DFT results

trigonal Hf4Se3Te5 [P3m1], neutral Te antisite on the Se site (TeSe) (site 3 of 3), calculated in a cell of 36 atoms; DFT-LDA; average DOS within approximately ±0.4 eV of the Fermi level: 0.252 states/eV per atom
orthorhombic WMoSe3Te [Pmc21], 2D sheet, 2L; HSE06@PBE; calculated min. direct gap: 1.506 eV
(10-11) trigonal LaAl2Pb2 surface [P-3m1], t_film = 7.3 Å; SevenNet-0 (machine-learned potential); surface energy per unit area: 0.4 J/m^2
cubic perovskite BaSnO3; DFT (PBEsol); average volume per atom: 14 Å³ per atom [experimental value: volume = 13.87 Å³/atom (diffraction)]
ZrTiSn2S8, 2D sheet; HSE06 hybrid DFT; ionisation energy: 7.1 eV
beta-BaZn2As2 [I4/mmm]; DFT (PBEsol); average DOS within approximately ±0.4 eV of the Fermi level: 0.075 states/eV per atom
Si2N2O [Cmc21], (010) surface, 11.1 Å film; MS2; ionisation energy: 6.7 eV
(010) orthorhombic BaSrZn2O2S2 surface [Amm2], t_film = 5.8 Å; DFT (PBEsol); mean distance to the closest neighbouring atom: 2.180 Å; separation of the film's two opposite outermost atomic planes: 4.369 Å; shortest interatomic contact: 1.827 Å